First-principles data

hexagonal LaCrGe3 (lanthanum chromium germanide) in P6_3/mmc, biaxial ε∥ = +1.5%, (10-10) plane by DFT (LDA) -> density of electronic states g(E) within roughly 0.2 eV on either side of the Fermi level 0.392 states/eV per atom, spin polarization P close to the Fermi level -50.75 %, largest single-site spin moment (m_max) 1.348 Bohr magnetons; vs experiment: unstrained LaCrGe3 (hexagonal BaNiO3-type, P63/mmc): ordered moment 1.25 μB (for Cr)
tetragonal ZrHfO4 (zirconium hafnium oxide) in P-4m2, +3.6% strain along [110], no Poisson relaxation by PET-OMat-S (machine-learned potential) -> strain energy 19.35 meV per atom, stress along the uniaxial loading direction (positive for tension) 14.76 GPa
cubic red copper oxide (Cu2O) in Pn-3m by DFT (r2SCAN) -> B0 127 GPa; vs experiment: bulk modulus 105.7 GPa (Cu2O type, 293 K, adiabatic, Hill average from single-crystal elastic constants, ultrasonic pulse)
vanadium(IV) sulfide (VS2), two-dimensional structure, +2.4% equibiaxial in-plane strain by PW91 -> WF 5.65 eV
monoclinic Ga2AlBN4 in Pm, biaxial ε∥ = -2%, (001) plane by DFT (LDA) -> strain energy 11.88 meV per atom, average in-plane normal stress (+ tensile, − compressive) -10.29 GPa
monoclinic GeBiTe2 in C2/m by PW91 -> density of electronic states g(E) within roughly 0.4 eV on either side of the Fermi level 0.461 states/eV per atom
monoclinic HfTi3O8 (hafnium titanium oxide) in C2/m by WC -> theoretical smallest direct gap 1.853 eV
monoclinic WMoS2Se2 in Cm, under uniaxial strain of +2.4% in the [001] direction by DFT (PBE) -> electron effective mass m* 0.64 m_0
monoclinic Ga2Al2GeO8 in C2/m, under uniaxial strain of -0.5% in the [010] direction by DFT (PBEsol) -> electron effective mass m* 0.34 m_0
α-tin(II) oxide by rev-vdW-DF2 -> crystal density 6.243 g cm⁻³, mean nearest-neighbour distance 2.246 angstrom, lattice parameter a 3.846 angstrom, lattice parameter c 4.845 angstrom, minimum nearest-neighbour distance for Sn 2.246 angstrom; vs experiment: density 6.446 g/cm³ (tetragonal), a = 3.803, c = 4.838 Å (black, litharge type)
orthorhombic Hf2TiSnO8 (hafnium titanium tin oxide) in Immm by B3LYP -> theoretical smallest direct gap 3.812 eV
Na2GeS3 in Cmc21, on the lattice of Ag2GeS3 by DFT (LDA) -> electron effective mass m* 0.35 m_0
monoclinic NiCoCu4Al6 intermetallic in P2/m by DFT (PBEsol) -> mean distance between the nickel site and the 12 closest atoms 2.577 angstrom
rhombohedral CdZnSSe in R3m by DFT (PBEsol) -> volume 23.4 Å³ per atom
rutile (titanium(IV) oxide), under uniaxial strain of +2% in the [001] direction by GFN1-xTB (tight binding) -> theoretical smallest direct gap 1.450 eV; vs experiment: unstrained TiO2 (rutile, P42/mnm): smallest direct gap 3.2 eV
CoMnCTe in Pmn21 by optB86b-vdW -> magnetic moment 0.55 μB per atom